DFT results

HSE06+D3(BJ) gives Ti3S4Te2 in P3m1 (remark: doubtful: it includes the strain energy of another functional's geometry) a formation energy per atom of -1.30 eV per atom.

DFT (r2SCAN) gives monoclinic IrSnTe in P21/c, monoclinic a density of 10.64 g cm⁻³, a mean NN distance of 2.635 Å, a lattice parameter a of 6.694 Å, a b lattice parameter of 6.636 Å, a c of 6.824 Å and a lattice angle β of the conventional cell of 115.5 °.

DFT (PBEsol) predicts that tetragonal RuCoCuAl in P4mm, tetragonal has an atomic volume of 12.1 Å³/atom.

r2SCAN-L predicts that Ga3PAs2 in Immm (on the lattice of In3PAs2) has a density of electronic states g(E) within roughly 0.2 eV on either side of the Fermi level of 0.647 states/eV per atom.

Stillinger-Weber (force field) gives tetragonal CdZn4SSe4 in I-4m2, tetragonal a lowest zone-center optical phonon frequency (negative if imaginary) of 56.55 cm^-1.

r2SCAN+D3(BJ) gives triclinic C14H16N2O6 in P-1, triclinic a lowest zone-center optical phonon frequency (negative if imaginary) of 53.12 cm^-1.

DFT-LDA predicts that trigonal Au2TiF6 in P-31m, trigonal (remark: without LO-TO splitting) has a maximum zone-center phonon frequency (no LO-TO splitting) of 608 cm^-1.

rVV10 predicts that cubic CoFe7 in Fm-3m, cubic (remark: doubtful) has an atomic volume of 10.8 Å³/atom.

DFT (PBEsol) predicts that trigonal Mg2BeCd3Te6 in P3m1, trigonal (-0.5% (0001) biaxial strain) has a conduction-band effective mass of 0.11 m_e.

DFT (r2SCAN) predicts that Sr2CuNiO3Se in P4/nmm has a formation energy per atom of -1.88 eV per atom.

LAK predicts that orthorhombic NbCoGe in Pnma, orthorhombic (remark: doubtful: it includes the strain energy of another functional's geometry) has a formation energy per atom of -0.29 eV per atom.

DFT (r2SCAN) gives tetragonal MgCu2WN4 in I-42m, tetragonal an atomic volume of 12.0 Å³/atom.

DFT (r2SCAN) predicts that orthorhombic Hf3GeO in Cmcm, orthorhombic (+2.4% strain along the [100] axis, no transverse cell relaxation) has a density of electronic states g(E) within roughly 0.2 eV on either side of the Fermi level of 0.293 states/eV per atom, a strain-induced change in total energy of 7.012 meV per atom and a σ (uniaxial, tension positive) of 5.873 GPa.

r2SCAN+rVV10 predicts that B2 IrAl in Pm-3m (+0.75% biaxial strain in the (111) plane) (remark: doubtful) has a density of electronic states g(E) within roughly 0.2 eV on either side of the Fermi level of 0.261 states/eV per atom and an average vF of 4.551 10⁵ m/s.

hybrid DFT (HSE06) predicts that Zn2PbAs3 in Cm (remark: doubtful: it includes the strain energy of another functional's geometry) has a formation energy per atom of -0.05 eV per atom.

DFT (r2SCAN) gives rhombohedral Mg5Zn2Se3Te4 in R3m, rhombohedral a formation energy per atom of -1.07 eV per atom.

AM05 gives triclinic AlPS2Se2 in P1, triclinic (remark: doubtful) a directionally averaged hole effective mass (harmonic mean) of 0.934 m_e.

hybrid DFT (HSE06) predicts that monoclinic HgZnSe2 in Cm, monoclinic (+1.5% strain along the [11-20] axis, no transverse cell relaxation) has a calculated lowest direct band-gap energy E_dir of 0.693 eV, a strain-induced change in total energy of 1.465 meV per atom and a σ (uniaxial, tension positive) of 1.315 GPa.

DFT (PBEsol) predicts that Cu3BiTe4 in P-43m has an atomic volume of 27.9 Å³/atom.

DFT (r2SCAN) gives orthorhombic Na2PtS2 in Immm, orthorhombic (under uniaxial strain of -1.6% in the [010] direction) an atomic volume of 19.6 Å³/atom.

DFT (PBEsol) predicts that cubic LiRa2ReO6 in Fm-3m, cubic has a ν_VRH of 0.297, a polycrystalline longitudinal elastic wave velocity vl of 4.085 km/s, a transverse elastic wave velocity in the polycrystal of 2.196 km/s and an elastic-constant Debye temperature TD of 303.6 K.

DFT-LDA gives WSn2S6 in C2/m (-2% uniaxial strain along [010]) a density of electronic states g(E) within roughly 0.2 eV on either side of the Fermi level of 0.552 states/eV per atom.

SCAN+rVV10 gives tetragonal TaP in I41md, tetragonal (under uniaxial strain of -2% in the [001] direction) a calculated bandgap of 0.00 eV. In experiments on unstrained TaP (I41md), the band gap is 0 eV (metallic, no gap).

TM predicts that tetragonal ScAuHg in P4/mmm, tetragonal has a formation energy per atom of -0.53 eV per atom.

DFT (r2SCAN) predicts that tetragonal La3ScPt4 in P4/mmm, tetragonal (remark: doubtful) has a density of electronic states g(E) within roughly 0.2 eV on either side of the Fermi level of 0.672 states/eV per atom.

CAM-B3LYP gives monoclinic Sb7O5F11 in C2, monoclinic a calculated bandgap of 7.77 eV.

hybrid DFT (HSE06) gives orthorhombic TiRhPtCu in Pmmm, orthorhombic (under 1.5 GPa pressure) an atomic volume of 13.7 Å³/atom.

hybrid DFT (HSE06) gives monoclinic In3Sn4 in C2/m, monoclinic (remark: doubtful: it includes the strain energy of another functional's geometry) a formation energy per atom of 0.14 eV per atom.

HSE06+D3 gives orthorhombic HgO (-2.4% (010) biaxial strain) a lattice parameter a of 6.492 Å, a b lattice parameter of 5.860 Å, a c of 3.537 Å, a density of 10.69 g cm⁻³, a mean NN distance of 2.026 Å and a distance from mercury to the closest atom in its first coordination shell of 2.026 Å. When HgO (Pnma) is measured, a = 6.613, b = 5.521, c = 3.522 Å (diffraction, on the paper's own axes). When unstrained HgO (red, orthorhombic, Pnma) is measured, the density is 11.1 g/cm³ (298 K).

WC predicts that monoclinic In2ZnSiO4 in C2/m, monoclinic (+1.5% (001) biaxial strain) has a density of electronic states g(E) within roughly 0.2 eV on either side of the Fermi level of 0.037 states/eV per atom.

DFT (PBEsol) gives trigonal MgPb3Sn2S6 in P3m1, trigonal (-1.5% (0001) biaxial strain) an atomic volume of 23.3 Å³/atom.

optPBE-vdW gives hexagonal AuNiS2 in P63/mmc, hexagonal (remark: doubtful: it includes the strain energy of another functional's geometry) a ΔE relative to C2/c of -25.85 meV per atom.